Within PW91, AlInP$_{2}$ [P$\bar{4}$m2, No. 115] (-0.8% (001) biaxial strain) is found to have a computed band gap of 1.6 eV. In the lab, In0.5Al0.5P (zincblende random alloy, F-43m) shows a smallest direct gap of 2.6 eV (film, low-temperature optical absorption). AlBP$_{2}$ [P3m1, No. 156] (+2% (0001) biaxial strain) was studied in r2SCAN meta-GGA, where its length of lattice vector a equals 3.578 Å, its unit cell dimension c equals 17.84 Å, its D$_{calc}$ equals 2.512 g/cm3, its average nearest-neighbor distance ⟨d$_{NN}$⟩ equals 2.113 Å, its shortest B–X distance (X in the first shell) equals 1.984 Å and its longest B bond length in the first coordination shell equals 2.163 Å. vacancy-ordered double perovskite HfRb$_{2}$Cl$_{6}$ was studied in DFT (PBE), where its computed minimum direct band gap equals 4.170 eV. Within DFT (PBE), rock-salt SnSe [Fm$\bar{3}$m, No. 225] (remark: doubtful) is found to have a Debye temperature from elastic constants of 250.6 K. In the lab, SnSe (phase not stated) shows a Debye temperature of 210 K (80 K). Within r2SCAN meta-GGA, ScAuK$_{2}$Cl$_{6}$ [Fm$\bar{3}$m, No. 225] is found to have a D$_{calc}$ of 3.214 g/cm3, an average nearest-neighbor distance ⟨d$_{NN}$⟩ of 2.736 Å, a length of lattice vector a of 10.33 Å and a Sc-site bond length averaged over the 6 nearest neighbours of 2.482 Å. Hf$_{3}$Ti$_{2}$Zr$_{2}$Si$_{5}$ [C2, No. 5] (P = 3 GPa) was studied in r2SCAN meta-GGA, where its DOS within ~0.4 eV of E$_{F}$ equals 0.611 states/eV per atom. TiBaS$_{3}$ [P6$_{3}$/mmc, No. 194] was studied in PET-OMat-S (machine-learned potential), where its formation energy from the elements equals -1.7 eV per atom. Cd2As2O7 [C2/m] (on the lattice of Cu2As2O7) was studied in DFT (PBEsol), where its computed minimum direct band gap equals 1.683 eV. Within r2SCAN meta-GGA, GaAgSeTe [P4/mmm, No. 123] is found to have a DOS within ~0.2 eV of E$_{F}$ of 0.399 states/eV per atom and an average Fermi velocity of 8.419 10⁵ m/s. Within DFT (PBEsol), SrAsNO$_{2}$ [P4/mmm, No. 123] is found to have a V/N of 11 Å^3/atom. 2H-InCuO$_{2}$ (+3.6% (0001) biaxial strain) was studied in DFT (PBE) (remark: without LO-TO splitting), where its maximum zone-center phonon frequency (no LO-TO splitting) equals 668 cm-1. Measurements on unstrained InCuO2 (3-layer polytype, R-3m) find a highest zone-centre phonon of 678 cm⁻¹ (powder, Raman). AuRb$_{5}$Sb$_{2}$ [R$\bar{3}$m, No. 166] was studied in DFT (PBE), where its V/N equals 43 Å^3/atom. ZnCd$_{5}$S$_{6}$ [P3m1, No. 156] (-1% (0001) biaxial strain) was studied in DFT (PBEsol), where its elastic strain energy equals 1.466 meV per atom and its mean in-plane stress σ$_{∥}$ (positive = tensile) equals -0.994 GPa. Within PBE+D3(BJ), demicheleite-(Cl) (BiSCl) is found to have a longest Bi bond length in the first coordination shell of 2.919 Å. Cd2HgZnS4 [P3m1] (+1.6% biaxial strain in the (0001) plane) was studied in PBE+D3(BJ), where its V/N equals 25 Å^3/atom. Within PBE0@PBE, GaS [R3m, No. 160] (uniaxial [0001] strain of +3.6%) is found to have a computed minimum direct band gap of 3.441 eV. When unstrained GaS (P63/mmc) is measured, the smallest direct gap is 2.79 eV (powder, diffuse reflectance). Within DFT (PBEsol), PbBr$_{2}$ [P4$_{2}$/mnm, No. 136] (remark: without LO-TO splitting) is found to have a maximum zone-center phonon frequency (no LO-TO splitting) of 149 cm-1. Within EAM (force field), CuW$_{2}$Ti$_{2}$ [Cm, No. 8] (remark: doubtful: it relaxed to a cell whose proportions differ from the given one's by over 8%; without LO-TO splitting) is found to have a maximum zone-center phonon frequency (no LO-TO splitting) of 308 cm-1. Pb$_{4}$Zn$_{4}$CoLu$_{2}$ [Pmm2, No. 25] was studied in DFT (PBE), where its D$_{calc}$ equals 10.32 g/cm3, its average nearest-neighbor distance ⟨d$_{NN}$⟩ equals 2.868 Å, its length of lattice vector a equals 4.399 Å, its lattice parameter b equals 4.525 Å, its unit cell dimension c equals 12.12 Å and its avg. 1NN shell distance (Lu site) equals 3.227 Å. Within WC, hcp Ir [P63/mmc] (at 10 GPa) is found to have a DOS within ~0.2 eV of E$_{F}$ of 1.127 states/eV per atom. Within DFT-LDA, Sn$_{3}$CuO$_{4}$ [P4mm, No. 99] (+2% (001) biaxial strain) is found to have a DOS within ~0.2 eV of E$_{F}$ of 0.236 states/eV per atom. B1 ZnO (uniaxial [110] strain of -1%) was studied in SevenNet-l3i5+D3(BJ) (machine-learned potential), where its lowest optical phonon frequency at Γ (imaginary shown as negative) equals 202.3 cm-1. tetradymite-type Sb2SeTe2 [R-3m] (+0.75% biaxial strain in the (0001) plane) was studied in MACE-MPA-0+D3(BJ) (machine-learned potential) (remark: without LO-TO splitting), where its maximum zone-center phonon frequency (no LO-TO splitting) equals 177 cm-1. Measurements on unstrained Sb2SeTe2 (rhombohedral tetradymite-type, R-3m) find a highest zone-centre phonon of 168 cm⁻¹ (300 K, polarised micro-Raman). C54 TiGe$_{2}$ was studied in DFT (PBE), where its length of lattice vector a equals 5.070 Å, its lattice parameter b equals 8.661 Å, its unit cell dimension c equals 8.831 Å, its D$_{calc}$ equals 6.617 g/cm3, its average nearest-neighbor distance ⟨d$_{NN}$⟩ equals 2.641 Å and its minimum pair distance r$_{min}$ around Ti sites equals 2.641 Å. In experiments on it, a = 8.611, b = 5.031, c = 8.789 Å (powder XRD, on the paper's own axes) and the density is 6.69 g/cm³ (TiSi2 type, X-ray).